Simulation summary

hexagonal intermetallic CaZnSn (space group P63mc) (under 0.5 GPa) was studied in DFT-r2SCAN, where its volume per atom equals 23 A^3/atom. In experiments on CaZnSn (P63mc) at ambient pressure, the volume is 23.86 Å³/atom (diffraction).